{"formula": "AlSbO4", "sg": "P2/c", "xc": "r²SCAN+D3(BJ)-ATM", "remark": "doubtful: it includes the strain energy of another functional's geometry", "formation energy [eV/atom]": -2.34}
{"formula": "barium indium oxide BaIn2O4", "sg": "I4_1/amd", "xc": "HSE", "formation energy [eV/atom]": -1.91}
{"formula": "SiO2", "sg": "I-4", "xc": "HSE", "calculated band gap [eV]": 7.48, "experimental value": "SiO2 (P3221): optical gap 9.65 eV (low-loss EELS onset)"}
{"formula": "barium lanthanum silver sulfide BaLaAgS3", "sg": "Cmcm", "case": "under uniaxial strain of -1.5% in the [001] direction", "xc": "r²SCAN", "lowest optical phonon at the zone centre (negative if imaginary) [cm⁻¹]": 48.86}